Computed values

[PBE+D3(BJ)] AlCl3 (C2/m, monoclinic), -0.75% isotropic strain within the (001) plane: softest optical mode frequency at q = 0 (negative if unstable) = 116.3 cm⁻¹, average electronic part of the relative permittivity = 3.127, mean long-wavelength refractive index = 1.768 [lab value: unstrained AlCl3 (C2/m): refractive index 1.56 (at 589 nm)]
[GGA-PBEsol] Sn2PdAgPt4 (R3m, rhombohedral): mean density of states in a window of roughly ±0.2 eV centred on EF = 0.404 states/eV per atom
[PET-OMat-S (machine-learned potential)] ZnBe2F6 (C222, orthorhombic), +2.4% isotropic strain within the (001) plane: mean atomic volume = 15.7 Å³ per atom
[r²SCAN] Si (C2/m, monoclinic), -0.8% isotropic strain within the (001) plane: strain energy Es = 1.440 meV per atom, average of the two in-plane principal stresses (tension taken as positive) = -1.388 GPa
[GFN1-xTB (tight binding)] Cu2AgI3 (I-4m2, tetragonal): hole eff. mass (directional harmonic avg.) = 0.844 mₑ
[MACE-MPA-0 (machine-learned potential)] VMoN2 (Pmm2): mean atomic volume = 9.4 Å³ per atom
[GGA-PBEsol] L11 NiCu (R-3m), +3% uniaxial strain along [0001]: mean ε_trans = -0.646 %
[PET-OMat-S (machine-learned potential)] GeTe (Pnma): mean atomic volume = 28.3 Å³ per atom [lab value: GeTe (Fm-3m): volume 27.16 Å³/atom (diffraction)]
[GW (G0W0 from PBE)] TiGeSi2O8 (P3m1, trigonal): theoretical minimum direct band gap = 7.104 eV
[r²SCAN] Au2SiP2 (Cmcm), at 1.5 GPa: mean density of states in a window of roughly ±0.2 eV centred on EF = 0.310 states/eV per atom
[r²SCAN] RhHfGe (P-62m, hexagonal), -2% isotropic strain within the (0001) plane: mean density of states in a window of roughly ±0.2 eV centred on EF = 0.495 states/eV per atom, average of the two in-plane principal stresses (tension taken as positive) = -5.872 GPa
[MACE-MPA-0 (machine-learned potential)] FeCa2SbO6 (P21/m, monoclinic), +4.5% isotropic strain within the (100) plane (remark: not the ground state): mean atomic volume = 12.8 Å³ per atom